Calculated properties

Formula; Space group; Case; Method; Remark; Result; measured
monoclinic LiVO3; C2/c; -; hybrid DFT (HSE06); -; calculated VBM–CBM gap 4.65 eV; band gap 3.1 eV (powder, 295 K, diffuse reflectance)
Y2Tc; I4/mcm; -; DFT (PBE); -; "crystallographic density Dx 6.14 g/cm3; cohesion energy 5.09 eV atom⁻¹; total density of states (TDOS) at EF 1.21 per eV per atom"; -
WTeSe; No. 164; -; HSE06+D3; -; "calculated min. direct gap 1.91 eV; crystallographic density Dx 10.33 g/cm3; decomposition energy (negative if stable) 34 meV/atom"; -
Y3PtTeBr2; No. 160; -; optB86b-vdW; -; V/N 28.0 Å³ per atom; -
NaBaH3; No. 62; element: H, temperature: 600, vacancies: 2; PET-MAD, by classical dynamics; -; "log10 H self-diffusivity (or upper limit) in MD simulations with a universal machine-learned force field at T = 600 K and 2% H-site vacancy concentration -5.37 cm²/s; log10 partial ionic conductivity of hydrogen at 600 K with 2% of H sites unoccupied (MD with a universal ML force field, value or upper bound) -0.19 S/cm"; -
L10 TiGa; -; -; r2SCAN+rVV10; -; "crystallographic density Dx 6.38 g/cm3; decomposition energy (negative if stable) -21 meV/atom; cohesion energy 4.52 eV atom⁻¹; total density of states (TDOS) at EF 0.60 per eV per atom"; -
Sr3Ca3IrPt2; No. 189; -; DFT (r2SCAN); -; "crystallographic density Dx 6.47 g/cm3; decomposition energy (negative if stable) 12 meV/atom; cohesion energy 3.97 eV atom⁻¹; total density of states (TDOS) at EF 0.34 per eV per atom"; -
MnClF; Pmmn; -; r2SCAN+rVV10; -; "largest site-resolved magnetic moment 4.14 μB; saturation magnetization 0.00 T; magnetic energy difference ΔE = E_other − EFM (lowest-energy other order) -35 meV per magnetic atom"; -
HfV2Ga4; I4/mmm; -; DFT (r2SCAN); -; bulk modulus B 149 GPa; -
NiInAsO6; No. 163; -; hybrid DFT (HSE06); -; calculated VBM–CBM gap 3.04 eV; -
tungstia (WO3); No. 62; -; r2SCAN+rVV10; -; net spin moment 0.00 Bohr magnetons per atom; -
HfSn2S6; No. 162; -; hybrid DFT (HSE06); -; calculated min. direct gap 1.75 eV; -
palladium (111) surface covered with rhodium and topped with platinum; -; -; VASP (RPBE); -; "d-band center -2.18 eV; lowest second-layer exchange energy 0.18 eV; height of OH above the scaling line 0.16 eV; overpotential for oxygen electroreduction 0.622 V; overpotential for the hydrogen evolution reaction 0.12 V"; -
ThGe; Fm-3m; -; DFT (r2SCAN); -; "crystallographic density Dx 8.95 g/cm3; decomposition energy (negative if stable) -155 meV/atom; cohesion energy 5.82 eV atom⁻¹; total density of states (TDOS) at EF 0.24 per eV per atom"; density 9.17 g/cm³ (theoretical)
Sc2Pt; No. 62; -; DFT (r2SCAN); -; net spin moment 0.00 Bohr magnetons per atom; -
CsCu2Si; No. 194; -; r2SCAN+rVV10; -; net spin moment 0.00 Bohr magnetons per atom; -
CaLaPd6; P4/mmm; -; DFT (r2SCAN); -; net spin moment 0.00 Bohr magnetons per atom; -
Ca3Ni8Pd; No. 166; -; DFT (r2SCAN); the magnetic order is undecided; "largest site-resolved magnetic moment 0.53 μB; saturation magnetization 0.21 T; absolute spin polarisation at the Fermi level 50 %; magnetic energy difference ΔE = E_other − EFM (lowest-energy other order) -0.1 meV per magnetic atom"; -
Tb2Mg3Ni2; Cmmm; (010) surface; RPBE; -; carbon adsorption energy calculated with the RPBE functional 2.41 eV; -
BaSi2O2N2; No. 36; -; DFT (r2SCAN); -; "crystallographic density Dx 4.53 g/cm3; decomposition energy (negative if stable) -5 meV/atom; cohesion energy 6.09 eV atom⁻¹"; -
NdAlTeO6; No. 149; -; DFT (PBEsol); -; ΔEf -2.39 eV atom⁻¹; -
NdSeF (001); No. 129; -; DFT (r2SCAN); -; surface energy σ 0.44 J m-2; -
LaYIr2; No. 59; -; DFT (PBE); -; ΔEf -0.69 eV atom⁻¹; -
Rb2CuHS2 (10-1); No. 11; -; r2SCAN+rVV10; -; surface energy σ 0.28 J m-2; -